Computed values

formula & symmetry & system & observed & method & remark & result \\
\hline
triclinic K$_2$Nb$_3$F$_9$ & P$\bar{1}$ & (001) slab & - & DFT (r2SCAN) & - & surface energy γ 0.12 J/m² \\
monoclinic LiSrYS$_3$ & C2/m & H interstitial & - & r2SCAN, against HSE06's band edges & - & donor level below the CBM 0.46 eV; deepest defect level measured from the nearest band edge 0.46 eV; acceptor energy level E$_A$ measured from the top of the valence band 2.15 eV; defect formation energy of interstitial hydrogen in the +1 charge state for E$_F$ at the top of the valence band -0.46 eV \\
Mn6Ga2C & Fm-3m & - & - & DFT (r2SCAN) & - & formation energy from the elements -0.16 eV atom⁻¹ \\
orthorhombic vanadium(III) oxychloride & Pmmn & - & ordered moment 1.48 μB (orthorhombic, for V, 4 K) & DFT (r2SCAN) & - & highest magnetic moment on any atom 1.49 μB; saturation magnetic polarisation J$_s$ 0.00 T; lowest energy among non-FM spin configurations, referenced to FM -17 meV per magnetic atom \\
triclinic LaBN$_2$ & P$\bar{1}$ & - & - & r2SCAN+rVV10 & - & formation energy from the elements -1.62 eV atom⁻¹ \\
orthorhombic Y$_3$Ni$_4$P$_4$ & Immm & (100) slab & - & DFT (r2SCAN) & on (100), N next to Y, H to P and Y & ΔE‡_diss from NH$_3$(g) (r²SCAN) 0.27 eV; r2SCAN NH$_3$* dissociation barrier 1.31 eV; r²SCAN transition state energy for dissociative chemisorption of NH$_3$ 0.27 eV \\
monoclinic La$_5$Os$_2$O$_{12}$ & C2/m & - & - & DFT (r2SCAN) & - & volume per atom 15.2 A^3/atom \\
trigonal Pd$_2$TlIn$_2$ & P$\bar{3}$m1 & (0001) slab & - & DFT (r2SCAN) & - & adsorption energy of the undissociated H$_2$S molecule with the r²SCAN meta-GGA -0.53 eV \\
SrZnBi2 & I4/mmm & - & - & revTPSS & - & volume per atom 28.6 A^3/atom \\
monoclinic KLiZnO$_2$ & C2/m & - & - & evGW0 from r2SCAN & - & E$_g$^dir (evGW₀) 5.19 eV \\
Ge2TeS & R3m & - & - & r2SCAN+rVV10 & - & magnetic moment per atom 0.00 μB/atom \\
monoclinic ZnZrNb$_2$O$_8$ & P2 & - & - & r2SCAN+rVV10, without spin-orbit coupling, over all directions & - & conduction-band effective mass 2.58 mₑ \\
CePd2Al & Pnma & - & - & DFT (r2SCAN) & - & magnetic moment per atom 0.00 μB/atom \\
monoclinic lithium manganese(III) oxide & - & - & - & DFT (r2SCAN) & - & magnetic moment per atom 0.00 μB/atom \\
rhombohedral ZnInPSe & R3m & (11$\bar{2}$0) slab & - & r2SCAN+rVV10 & - & IP 5.66 eV \\
gamma-copper(I) iodide & F$\bar{4}$3m & - & volume 27.74 Å³/atom (diffraction) & DFT (r2SCAN) & - & volume per atom 27.3 A^3/atom \\
Ag13Ga5 & Pm & - & - & RPBE & relaxed again to a volume 10% larger than its try's & RPBE adsorption energy of H 0.23 eV; energy of adsorption of OH (GGA-RPBE) 0.13 eV; difference in adsorption energy (H minus OH) calculated with the RPBE functional 0.10 eV \\
FeIr4 & I4/m & - & - & DFT (r2SCAN) & - & formation energy E$_f$ of the most favorable swap defect between two different elements 0.28 eV \\
triclinic Pd$_4$Cu$_5$Al & P$\bar{1}$ & - & - & DFT (r2SCAN) & - & rigidity modulus 54 GPa; Young's modulus 147 GPa \\
tetragonal BaPdSn$_3$ & I4mm & (101) slab & - & DFT (r2SCAN) & - & surface energy γ 0.72 J/m² \\
HgCd4Te5 & I-4m2 & (001) surface & - & r2SCAN+rVV10 & - & surface energy γ 0.23 J/m² \\
triclinic Li$_6$Nb$_2$O$_7$ & P$\bar{1}$ & - & - & DFT (r2SCAN) & - & formation energy from the elements -2.44 eV atom⁻¹ \\
CuAu-I ordered InGaAs2 & P-4m2 & - & - & r2SCAN+rVV10 & - & rigidity modulus 36 GPa; Young's modulus 92 GPa \\
TiMnPt2 & P4/mmm & (111) surface & - & BEEF-vdW, on RPBE's structures & - & BEEF-vdW oxygen adsorption energy E$_{ads}$ -1.09 eV; BEEF-vdW nitrogen adsorption energy E$_{ads}$ -0.50 eV; BEEF-vdW adsorption energy difference (N minus O) 0.59 eV \\